At the DD-RSH-CAM level, LaO6ScW (P312) shows a calculated lowest direct band-gap energy E_dir of 5.900 eV.
According to B3LYP, AgCuSb2Se4 (Pmn21) has a calculated lowest direct band-gap energy E_dir of 1.627 eV.
At the HSE06 hybrid DFT level, CdCsFeH6Rb (P3m1) shows a calculated lowest direct band-gap energy E_dir of 3.601 eV, a G_Hill of 13.50 GPa, a VRH-averaged elastic modulus E of 33.95 GPa, an elastic tensor component C11 of 34.32 GPa, an elastic tensor component C12 of 13.73 GPa and an elastic tensor component C13 of 0.42 GPa.
According to HSE06 hybrid DFT, Ge2O8TiZr (I-4) (+2.4% biaxial strain in the (001) plane) has a calculated lowest direct band-gap energy E_dir of 4.091 eV, a hole effective mass (harmonic mean over directions) of 0.948 m_0, a strain energy Es of 17.02 meV/atom and a mean biaxial stress (tension positive) of 11.14 GPa.
According to r2SCAN meta-GGA, OScSi (R-3m) has a calculated lowest direct band-gap energy E_dir of 1.091 eV.
At the HSE06 hybrid DFT level, AuCa2ClO2 (R-3m) (+1% biaxial strain in the (0001) plane) shows a calculated lowest direct band-gap energy E_dir of 4.087 eV, a strain energy Es of 1.507 meV/atom and a mean biaxial stress (tension positive) of 1.251 GPa.
At the DFT (PBEsol) level, GeSnTe2 (R-3m) (remark: doubtful: the gap is so narrow that the bands may be crossed or inverted) shows a calculated lowest direct band-gap energy E_dir of 0.045 eV.
At the WC level, YTaO4 (yttrium tantalate) (P-4m2) (on the lattice of BiTaO4) shows a calculated lowest direct band-gap energy E_dir of 2.720 eV. Experimentally, unstrained YTaO4 (C2/c) has a band gap of 5.0 eV (transmittance).
At the DD-r²SCANH level, α-carbon tetrafluoride (C2/c) (at 2 GPa) shows a calculated lowest direct band-gap energy E_dir of 17.40 eV.
At the revTPSS level, InGaMgSe4 (R3m) (remark: doubtful: the gap is so narrow that the bands may be crossed or inverted) shows a calculated lowest direct band-gap energy E_dir of 0.136 eV.
According to vdW-DF-C09, Au5S4Y (P-1) has a calculated lowest direct band-gap energy E_dir of 0.809 eV.
At the SCAN+rVV10 level, Ca4NiO6 (R-3c) shows a calculated lowest direct band-gap energy E_dir of 1.890 eV.
According to r²SCANh, AgF3Li2 (P-3m1) (at 4.5 GPa) has a calculated lowest direct band-gap energy E_dir of 3.934 eV and a median energy of optical transitions of 12.10 eV.
At the DD-RSH-CAM+SOC level, Sb2Se2Te (R-3m) (+2% uniaxial strain along [11-20]) shows a calculated lowest direct band-gap energy E_dir of 0.486 eV.
According to DSH, KO4Se (P-1) (+2.25% uniaxial strain along [100]) has a calculated lowest direct band-gap energy E_dir of 9.142 eV.
At the DD-RSH-CAM level, AgCd2GaS4 (Pmn21) (-1.5% biaxial strain in the (001) plane) shows a calculated lowest direct band-gap energy E_dir of 2.608 eV. Measurements on unstrained AgCd2GaS4 (Pmn21) find a band gap of 2.28 eV (single crystal, 297 K, optical absorption edge).